Computed values

We ran r2SCAN on Zn4MnS5 (Cm) and found that its V/N is 20 Å^3/atom.

When Ti12RhAl3 (P4/mmm) is calculated with r2SCAN, the V/N is 16 Å^3/atom.

We ran r2SCAN on trigonal Mn$_{6}$C$_{2}$N (P$\bar{3}$1m, no. 162) and found that its V/N is 10 Å^3/atom.

When tetragonal intermetallic Pt$_{5}$CuZn$_{4}$ (P4/mmm, no. 123) is calculated with r2SCAN, the V/N is 14 Å^3/atom.

When orthorhombic barium lanthanum nickel telluride BaLaNiTe$_{3}$ (Cmcm, no. 63) is calculated with r2SCAN+rVV10, the V/N is 33 Å^3/atom.

We ran r2SCAN on monoclinic calcium niobium nitride Ca$_{2}$NbN$_{3}$ (C2/c, no. 15) and found that its V/N is 14 Å^3/atom.

When TiAsSe4 (C2/m) is calculated with r2SCAN+rVV10, the V/N is 23 Å^3/atom.

We ran r2SCAN+rVV10 on CsPbSeF (R-3m) and found that its V/N is 31 Å^3/atom.

When triclinic AgCu(SeO$_{4}$)$_{2}$ (P$\bar{1}$, no. 2) is calculated with r2SCAN+U, the V/N is 13 Å^3/atom.

We ran r2SCAN on monoclinic intermetallic Ba$_{2}$Ir$_{3}$Al$_{9}$ (C2/c, no. 15) and found that its V/N is 19 Å^3/atom.

We ran r2SCAN+rVV10 on C10H8AgN3O2 (P2/c, No. 13) and found that its V/N is 10 Å^3/atom. Measurements on it find a volume of 10.35 Å³/atom (220 K, diffraction).

We ran r2SCAN on LaRh6P4 (P-6m2) and found that its V/N is 15 Å^3/atom.

We ran r2SCAN+U on Rb3CeF6 (rubidium cerium fluoride) (Fm-3m) and found that its V/N is 24 Å^3/atom.

When cubic cobalt aluminum sulfide CoAl$_{2}$S$_{4}$ (Fd$\bar{3}$m, no. 227) is calculated with r2SCAN, the V/N is 18 Å^3/atom.

When triclinic CsKSiO$_{3}$ (P$\bar{1}$, no. 2) is calculated with r2SCAN, the V/N is 19 Å^3/atom.

We ran r2SCAN on tetragonal intermetallic ScZn$_{2}$In (P4/mmm, no. 123) and found that its V/N is 18 Å^3/atom.

We ran r2SCAN+rVV10 on monoclinic LaSbO$_{3}$ (P2$_{1}$/m, no. 11) and found that its V/N is 16 Å^3/atom.

When monoclinic MgVSi$_{2}$O$_{6}$ (C2/c, no. 15) is calculated with r2SCAN+U, the V/N is 11 Å^3/atom.

We ran r2SCAN on Y2FeIr4Ge3 (P-4m2) and found that its V/N is 17 Å^3/atom.

We ran r2SCAN+rVV10 on monoclinic C$_{13}$H$_{16}$N$_{2}$O$_{4}$ (P2$_{1}$, no. 4) and found that its V/N is 8 Å^3/atom.

We ran r2SCAN on monoclinic intermetallic TaIr (P2$_{1}$/m, no. 11) and found that its V/N is 16 Å^3/atom. As measured, TaIr (Pmma) has a volume of 15.47 Å³/atom (diffraction).

We ran r2SCAN on Ti5Co2Zn4 (Pbam) and found that its V/N is 14 Å^3/atom.

When cubic Ba$_{4}$Cu$_{3}$O$_{6}$Se (Im$\bar{3}$m, no. 229) is calculated with r2SCAN, the V/N is 17 Å^3/atom.

We ran r2SCAN on orthorhombic intermetallic CaInGa$_{6}$ (Pmm2, no. 25) and found that its V/N is 21 Å^3/atom.

When orthorhombic intermetallic HfZrCoCu (Amm2, no. 38) is calculated with r2SCAN, the V/N is 17 Å^3/atom.

We ran r2SCAN+rVV10 on GdCuSnTe3 (Cmcm) and found that its V/N is 28 Å^3/atom.

When monoclinic CsICl$_{4}$ (C2/c, no. 15) is calculated with r2SCAN+rVV10, the V/N is 33 Å^3/atom.

When ε-gallium(II) telluride (P$\bar{6}$m2, no. 187) is calculated with r2SCAN+rVV10, the V/N is 30 Å^3/atom. Experiment gives GaTe (C2/m) a volume of 29.94 Å³/atom (diffraction).

We ran r2SCAN on monoclinic intermetallic La$_{5}$Fe$_{2}$ (C2/c, no. 15) and found that its V/N is 30 Å^3/atom.

We ran r2SCAN on orthorhombic CaZnSiO$_{4}$ (Cmcm, no. 63) and found that its V/N is 12 Å^3/atom.

When hexagonal intermetallic Sc$_{2}$Mn$_{3}$Ni (P6$_{3}$/mmc, no. 194) is calculated with r2SCAN, the V/N is 16 Å^3/atom.

We ran r2SCAN+rVV10 on C2H18N8O8P2 (P-1) and found that its V/N is 8 Å^3/atom.